| Crystal | Symmetry | Method | Remark | Formation energy per atom [eV per atom] | measured |
|---|---|---|---|---|---|
| Tl2LiIrCl6 | I4/m | PET-MAD-S 1.6 (machine-learned potential) | - | -1.2 | - |
| ordered LiCl0.5I0.5 | I-42d | LDA | doubtful: it includes the strain energy of another functional's geometry | -1.7 | - |
| NaInGeO4 | I-4 | SCAN+rVV10 | - | -1.8 | - |
| ruthenium diselenide | Pa-3 | LAK | doubtful: it includes the strain energy of another functional's geometry | -0.5 | formation enthalpy -175.3 kJ/mol (298 K) |
| Ta2Al | P63/mmc | HSE06 | - | -0.2 | Ta2Al (P42/mnm): formation enthalpy -34.2 kJ/mol, or -0.118 eV/atom (298 K, Knudsen effusion mass spectrometry) |
| ordered Hf0.5Zr0.5N | Pmma | HSE06 | doubtful: it includes the strain energy of another functional's geometry | -1.8 | - |
| Sn3S2I2 | C2/m | rVV10 | - | -0.7 | - |
| WTiGe2 | P-6m2 | PBEsol | - | -0.2 | - |
| SbRhF6 | R-3 | r²SCAN | - | -2.1 | - |
| calcium metavanadate | C2/m | r²SCAN | - | -2.8 | formation enthalpy -2329 kJ/mol (298 K, Kubaschewski's thermochemical tables) |
| ScPd2Ga2 | P-3m1 | r²SCAN | - | -0.7 | - |
| ordered Sn0.2Ge0.7Si0.1 | P1 | HSE06 | - | 0.0 | - |
| BaPbF4 | P4/mmm | PET-MAD-S 1.6 (machine-learned potential) | - | -3.4 | - |
| Hf8Rh2AgAu | I4/mmm | HSE06 | - | -0.5 | - |
| SrCaIr2Fe2Si4 | C222 | PBEsol | - | -0.7 | - |
| Rb2PdCuF6 | Fm-3m | PBEsol | - | -2.0 | - |